First-principles data

As measured, unstrained InRh (CsCl type (B2), Pm-3m) has a = 3.2 Å. DFT (r2SCAN) predicts that CsCl-type InRh (uniaxially strained by +1.5% along [111]) has a lattice constant a of 3.216 Å, a density of 10.87 g/cm³, a mean distance to the nearest neighbour of 2.773 Å, a shortest distance from Rh to its first shell of neighbours of 2.773 Å, a longest distance from Rh to its first shell of neighbours of 2.821 Å and a mean transverse strain of -0.439 %.
hybrid DFT (HSE06) predicts that trigonal AlGa5B2N8 (P3m1) (at a pressure of 3 GPa) has a lattice constant a of 3.022 Å, a lattice constant c of 19.73 Å, a density of 5.418 g/cm³, a mean distance to the nearest neighbour of 1.779 Å, a shortest distance from B to its first shell of neighbours of 1.497 Å and a longest distance from B to its first shell of neighbours of 1.506 Å.
PBEsol+SOC predicts that hexagonal molybdenum niobium carbide MoNbC2 (P-6m2) (at a pressure of 5 GPa) has a calculated band gap of 0.00 eV.
hybrid DFT (HSE06) gives monoclinic Pt8AgAu intermetallic (P2/m) a calculated band gap of 0.00 eV.
N12 gives orthorhombic PdNiCuSn intermetallic (Pmmm) a density of states within about 0.2 eV of the Fermi level of 0.444 states/eV per atom and a mean Fermi velocity of 5.847 10⁵ m/s.
PET-OMat-S (machine-learned potential) predicts that hexagonal CaSrNI (P-6m2) (ordered P3m1 structure with 0% unlike-atom pairs) has a volume of 25.3 Å³ per atom.
SevenNet-0 (machine-learned potential) gives InGaAlSb3 (Cm) (-3% uniaxial strain along [001]) (remark: without LO-TO splitting) a top optical phonon of 282 cm⁻¹.
In experiments on unstrained LiO (P63/mmc), the optical gap is 3.0 eV (powder, 295 K, UV/Vis diffuse reflectance). DD-r²SCANH gives hexagonal lithium peroxide (P63/mmc) (uniaxially strained by +0.75% along [1-100]) a calculated smallest direct gap of 6.625 eV and a median energy of the optical transitions of 15.16 eV.
MACE-MPA-0 (machine-learned potential) gives tetragonal SnLi10P2S12 (P42mc) a volume of 20.2 Å³ per atom.
SevenNet-l3i5 (machine-learned potential) predicts that orthorhombic vanadium cobalt silicide VCoSi (Pnma) (shear strain of +3.6% between the [100] and [010] directions) has an energy relative to the unstrained cell of 4.994 meV/atom and a shear stress of 3.680 GPa.
rVV10 gives C10H6S2 (P-1) a calculated band gap of 2.32 eV.
hybrid DFT (HSE06) predicts that monoclinic barium lutetium lithium telluride BaLuLiTe3 (P21/m) has a mean distance from the Lu site to its 6 nearest neighbours of 3.055 Å.